1. beta′-CuZn: DFT-r2SCAN volume per atom 12 Å3/atom; vs measured: volume = 12.77 Å³/atom (diffraction)
2. zinc-blende BeSe: DFT-PBEsol hole conductivity effective mass (directional harmonic mean) 0.351 m_e, Hill-averaged shear modulus G_H 53.66 GPa, VRH Young's modulus 131.5 GPa, elastic stiffness c11 131.1 GPa, elastic stiffness c12 53.92 GPa
3. hcp Ag: PET-OMAD-S (machine-learned potential) bulk elastic modulus 115 GPa; vs measured: Ag (Fm-3m): bulk modulus = 105 GPa (adiabatic)
4. lithium nickel silicide LiNi2Si (space group Fm-3m): DFT-PBEsol volume per atom 10 Å3/atom
5. C15 Au2Bi: LDA (VWN) electronic DOS in a window of about ±0.2 eV centered on the Fermi energy 0.222 states/eV per atom
6. NaCl-type SrS, +1% axial strain along [001] at fixed cross-section: DFT-PBE calculated minimum direct band gap 3.077 eV; vs measured: unstrained SrS (NaCl structure, Fm-3m): smallest direct gap = 4.83 eV (2 K, at X)
7. GaBAsSb (space group R3m), (0001) in-plane biaxial strain of +0.8%: DFT (LDA) volume per atom 20 Å3/atom
8. iridium oxide IrO2 (space group P4_2/mnm): RPBE volume per atom 11 Å3/atom; vs measured: volume = 10.68 Å³/atom (diffraction)